Simulation summary

compound & symmetry & experiment & functional & volume per atom [Å³ per atom] \\
\hline
Sr2MnFeO6 & Fm-3m & - & r2SCAN+U & 11.4 \\
CuMoO4 & P42/m & CuMoO4 (P-1): volume 12.68 Å³/atom (diffraction) & r2SCAN meta-GGA & 22.8 \\
C15 NbCo$_{2}$ & Fd$\bar{3}$m & volume 12.95 Å³/atom (diffraction) & DFT (PBE) & 12.7 \\
tetragonal KAlH$_{4}$ & P4/nbm & KAlH4 (I41/a): volume 15.62 Å³/atom (diffraction) & HSE06 hybrid DFT & 15.7 \\
monoclinic LiCu$_{2}$As$_{2}$ & C2/m & - & r2SCAN meta-GGA & 16.4 \\
orthorhombic La$_{2}$BeNiO$_{5}$ & Imma & - & r2SCAN+U & 12.0 \\
cubic Co$_{2}$P & Fm$\bar{3}$m & Co2P (Pnma): volume 10.92 Å³/atom (diffraction) & r2SCAN+rVV10 & 11.0 \\
rhombohedral Ba$_{7}$Gd$_{2}$O$_{10}$ & R$\bar{3}$m & - & HSE06 hybrid DFT & 19.1 \\